First-principles data

[MS2] Janus SnSSe (P3m1): conduction-band effective mass = 0.34 m₀
[SevenNet-0 (machine-learned potential)] hexagonal TiNiSi (P6̄2m, no. 189): formation enthalpy = -0.86 eV per atom
[PBEsol] ThCN (C2/m), +2% biaxial strain in the (100) plane: static dielectric constant κ = 20.5
[PBEsol] tetragonal Ba₂Fe₂OS₂F₂ (I4/mmm, no. 139), -3.6% [001] uniaxial strain, lateral dimensions fixed: mean nearest-neighbor separation = 2.385 Å, d_min(S–first shell) = 2.553 Å, longest center-to-vertex distance in the S coordination polyhedron = 2.553 Å
[LDA] α-SnO (P4/nmm), -0.75% biaxial strain in the (001) plane (remark: without LO-TO splitting): highest Γ-point phonon frequency = 484 cm⁻¹
[PBEsol] CdTe (remark: without LO-TO splitting): highest Γ-point phonon frequency = 143 cm⁻¹; vs expt.: highest zone-centre phonon = 141 cm⁻¹ (Raman scattering)
[LDA] tetragonal ZnCuO₂ (P4/mmm, no. 123) (remark: doubtful: it includes the strain energy of another functional's geometry): formation enthalpy = -1.24 eV per atom
[PBE+D3(BJ)] rhombohedral Ga₂SeS (R3m, no. 160): cell volume per atom = 23.2 Å³ per atom